Formula; Symmetry; System; measured; Method; Cell volume per atom [Å^3/atom]
Ga₁₆MgO₄₀Sn₈; Pm; without spin polarization; -; r²SCAN; 12
HgIn₃Sr; I4mm; -; -; r2SCAN+rVV10; 27
Br₃INb; Immm; -; -; r2SCAN+rVV10; 31
Ge2Te3; R-3m; -; -; r2SCAN+rVV10; 28
Al₄As₄CdS; R3m; -; -; HSE06; 23
InKSe₂; I4̄2d; -; InKSe2 (C2/c): volume = 31.17 Å³/atom (diffraction); r2SCAN+rVV10; 32
FeZn; P4/mmm; -; -; r²SCAN; 13
B₁₅Ni₄₈Si; Cm; without spin polarization; -; r²SCAN; 9
GdIr3B2; P6/mmm; -; -; r²SCAN; 13
UH₃CPO₅; P1̄; -; -; r2SCAN+rVV10; 13
Fe₈MnTa₃; R3m; -; -; r²SCAN; 13
Bi2InTe4; R-3m; -; -; r2SCAN+rVV10; 33
NbTi₂Tl; Cmcm; -; -; r²SCAN; 18
CHf₄N₃; R3̄m; -; -; r²SCAN; 12
IrZr₂; Pnma; -; -; r²SCAN; 21
Cr₈LuO₄₈Sc₇Te₈; P1̄; -; -; r2SCAN+U; 11